Computed values

r²SCAN+U gives Co3Fe(PO4)4 in No. 6 (remark: without LO-TO splitting) a highest zone-center phonon of 1185 cm-1.
DFT-r2SCAN predicts that SrBiO(AsO4) in P-1 (remark: without LO-TO splitting) has a highest zone-center phonon of 848 cm-1.
DFT-r2SCAN predicts that RuIrF6 in No. 148 (remark: without LO-TO splitting) has a highest zone-center phonon of 551 cm-1.
DFT-r2SCAN predicts that K2(HCO3)F·H2O in No. 11 (remark: without LO-TO splitting) has a highest zone-center phonon of 3505 cm-1.
PBEsol+U gives MgZnRhO4 in No. 74 (remark: without LO-TO splitting) a highest zone-center phonon of 646 cm-1.
r²SCAN+rVV10 predicts that TlDyTe2 in No. 166 (remark: without LO-TO splitting) has a highest zone-center phonon of 142 cm-1.
DFT-r2SCAN predicts that W2C (tungsten hemicarbide) in No. 60 (remark: without LO-TO splitting) has a highest zone-center phonon of 734 cm-1.
DFT-r2SCAN gives Sr2Ti7O16 in No. 148 (remark: without LO-TO splitting) a highest zone-center phonon of 788 cm-1.
In experiments on MoS2 (P63/mmc), the highest zone-centre phonon is 470 cm⁻¹ (300 K, infrared reflectivity). r²SCAN+rVV10 predicts that 3R-moly disulfide (remark: without LO-TO splitting) has a highest zone-center phonon of 469 cm-1.
r²SCAN+rVV10 predicts that Cs2Mn3Se4 in No. 72 (remark: without LO-TO splitting) has a highest zone-center phonon of 249 cm-1.
r²SCAN+U predicts that maricite NaMnPO4 in Pnma (remark: without LO-TO splitting) has a highest zone-center phonon of 1106 cm-1.
DFT-r2SCAN gives Li2RhF6 in P42/mnm (remark: has imaginary modes; without LO-TO splitting) a highest zone-center phonon of 650 cm-1.
DFT-r2SCAN gives CaYCuSe3 in No. 63 (remark: has imaginary modes; without LO-TO splitting) a highest zone-center phonon of 219 cm-1.
r²SCAN+rVV10 gives ZnInAlTeSe3 in No. 1 (remark: without LO-TO splitting) a highest zone-center phonon of 357 cm-1.
DFT-r2SCAN predicts that Ag2ZnP2O7 (silver zinc diphosphate) in No. 136 (remark: has imaginary modes; without LO-TO splitting) has a highest zone-center phonon of 1209 cm-1.
r²SCAN+U+rVV10 gives CsFeBr4 in No. 62 (remark: has imaginary modes; without LO-TO splitting) a highest zone-center phonon of 314 cm-1.
r²SCAN+rVV10 gives CH4LiO3P in No. 14 (remark: without LO-TO splitting) a highest zone-center phonon of 3124 cm-1.
DFT-r2SCAN gives β-gallium oxide hydroxide (remark: without LO-TO splitting) a highest zone-center phonon of 2801 cm-1.
r²SCAN+rVV10 predicts that C4H6CdClN2O4P in No. 2 (remark: without LO-TO splitting) has a highest zone-center phonon of 3469 cm-1.
DFT-r2SCAN predicts that K4BaSi3O9 in No. 40 (remark: without LO-TO splitting) has a highest zone-center phonon of 1069 cm-1.
DFT-r2SCAN gives SrSeO3 (strontium selenite) in No. 14 (remark: without LO-TO splitting) a highest zone-center phonon of 828 cm-1.
DFT-r2SCAN gives UTiNb2O10 in No. 70 (remark: without LO-TO splitting) a highest zone-center phonon of 985 cm-1.
DFT-r2SCAN predicts that TaIr7 in No. 225 (remark: without LO-TO splitting) has a highest zone-center phonon of 205 cm-1.
DFT-r2SCAN predicts that Na2Pd(SeO4)2 in P-1 (remark: without LO-TO splitting) has a highest zone-center phonon of 935 cm-1.